[GGA-PBE] ScAlGa2N4 (R3m, no. 160) (remark: without LO-TO splitting): maximum zone-center phonon frequency (no LO-TO splitting) = 689 1/cm
[LDA] TaMoS2Se2 (P-6m2, no. 187) (remark: doubtful: it includes the strain energy of another functional's geometry): E_f = -0.99 eV per atom
[rev-vdW-DF2] WMoTe4, 2D sheet: CBM depth below vacuum = 3.89 eV
[GGA-PBEsol] Pb2CdSn3Te6 (P4/mmm), +0.5% uniaxial strain along [110]: lattice parameter along the a axis = 4.462 angstrom, c = 18.79 angstrom, crystal density = 7.317 g/cm3, average distance from each atom to its closest neighbor = 3.080 angstrom, minimum distance from Sn to its nearest neighbors = 3.054 angstrom, first-shell Sn bond distance (max.) = 3.183 angstrom
[PBE+D3(BJ)] SnC7 (P-43m, no. 215): CBM effective mass = 0.50 m₀
[GGA-PBE] TiV2NbO8 (Cmm2, no. 35), strained +3% in shear between [001] and [100]: electronic density of states near the Fermi level (within about 0.4 eV) = 0.372 states/eV per atom, spin polarization P close to the Fermi level = 93.41 %, largest single-site spin moment (m_max) = 1.416 μ_B, elastic strain energy = 3.084 meV/atom, shear component of the stress tensor = 3.029 GPa
[GGA-PBEsol] HfZrO4 (Cmmm), -2% biaxial strain in the (001) plane: lattice parameter along the a axis = 6.691 angstrom, unit cell dimension b = 6.705 angstrom, c = 3.265 angstrom, crystal density = 7.566 g/cm3, average distance from each atom to its closest neighbor = 2.052 angstrom, minimum distance from O to its nearest neighbors = 2.040 angstrom
[PBE+D4] ZnHgBr4, sheet, +1.2% biaxial strain in its plane: CBM depth below vacuum = 4.84 eV
[PBE+D3(BJ)] CdCl2 (P63mc): volume per atom = 25.0 Å³ per atom; vs measured: CdCl2 (R-3m): volume = 24.94 Å³/atom (diffraction)
[HSE06] KCuVN2 (P-4m2, no. 115): largest single-site spin moment (m_max) = 1.091 μ_B
[GGA-PBE] LaNiCdSi (Cmmm): volume per atom = 20.8 Å³ per atom
[PET-OMat-S (machine-learned potential)] SrCd3Se4 (Pm-3m, no. 221): bulk modulus B0 = 53 GPa
[PBE0@PBE] YAl5N6 (P-3m1), at 8 GPa: calculated band gap = 2.00 eV
[r²SCAN] MoCSi (I4mm, no. 107), (001) in-plane biaxial strain of +2%: volume per atom = 13.0 Å³ per atom
[SCAN] TaCrN2 (Imm2, no. 44) (remark: doubtful: it includes the strain energy of another functional's geometry): E_f = -0.91 eV per atom
[GGA-PBE] C11b Cr2Al (I4/mmm), +1% uniaxial strain along [110]: average strain perpendicular to the loading direction = -0.230 %
[GGA-PBEsol] InAl4P2As3 (R3m, no. 160), -1% [0001] uniaxial strain: volume per atom = 22.7 Å³ per atom
[GGA-PBE] TbFe5Sn (Pnma, no. 62): volume per atom = 15.2 Å³ per atom
[LDA] titanium dioxide (P3121, no. 152), -1% [0001] uniaxial strain: CBM effective mass = 1.16 m₀; vs measured: unstrained TiO2 (anatase, I41/amd): electron mass = 1 m_e (approximate)
[GGA-PBE] TaNbO5 (P2/m, no. 10) (remark: doubtful: it includes the strain energy of another functional's geometry): E_f = -2.71 eV per atom
[optB88-vdW] Zr3TiO8 (Amm2, no. 38), -1% [100] uniaxial strain: calculated band gap = 2.68 eV
[PET-OMat-S (machine-learned potential)] Co2Rh (P-3m1, no. 164) (remark: without LO-TO splitting): maximum zone-center phonon frequency (no LO-TO splitting) = 269 1/cm
[GGA-PBEsol] Ta7Fe6 (R-3m, no. 166), (0001) in-plane biaxial strain of +0.8%: lattice parameter along the a axis = 4.930 angstrom, c = 26.37 angstrom, crystal density = 14.38 g/cm3, average distance from each atom to its closest neighbor = 2.541 angstrom, minimum distance from Ta to its nearest neighbors = 2.520 angstrom, first-shell Ta bond distance (max.) = 3.136 angstrom
[GGA-PBE] RbCuTiN2 (P-4m2, no. 115): crystal density = 4.369 g/cm3, average distance from each atom to its closest neighbor = 2.219 angstrom, lattice parameter along the a axis = 3.612 angstrom, c = 6.550 angstrom, ⟨d⟩ from the Ti site to its 4 NNs = 2.035 angstrom
[GGA-PBEsol] rock salt lanthanum monosulfide: volume per atom = 24.4 Å³ per atom; vs measured: volume = 24.24 Å³/atom (diffraction)
[WC] MgCd2HgTe4 (Cm, no. 8), -1.2% [001] uniaxial strain: CBM effective mass = 0.07 m₀
[PBEsol+D3(BJ)] AuGaSSe, 2D sheet, lattice fixed to that of InGaSSe: electronic density of states near the Fermi level (within about 0.2 eV) = 0.595 states/eV per atom
[SevenNet-0 (machine-learned potential)] MgCoAu (Amm2, no. 38), at p = 5 GPa (remark: doubtful: it relaxed to a cell whose proportions differ from the given one's by over 8%): volume per atom = 15.0 Å³ per atom
[GGA-PBEsol] BaLaNi2S6 (Fm-3m, no. 225): crystal density = 5.251 g/cm3, average distance from each atom to its closest neighbor = 2.450 angstrom, lattice parameter along the a axis = 9.050 angstrom, ⟨d⟩ from the Ba site to its 12 NNs = 3.200 angstrom
[PBE+D3(BJ)] TaMoS4 (Cm, no. 8), (100) in-plane biaxial strain of +1.5%: first-shell Mo bond distance (max.) = 2.429 angstrom, out-of-plane strain normal to (100) = -0.527 %
[GGA-PBEsol] hafnium titanate (Pmn21, no. 31), uniaxial ε_[010] = +3%, ε⊥ = 0: calculated direct gap Eg,dir = 3.437 eV
[GGA-PBEsol] Ga2SeTe2, 2D sheet, lattice fixed to that of Sb2SeTe2 (remark: doubtful): electron work function = 5.35 eV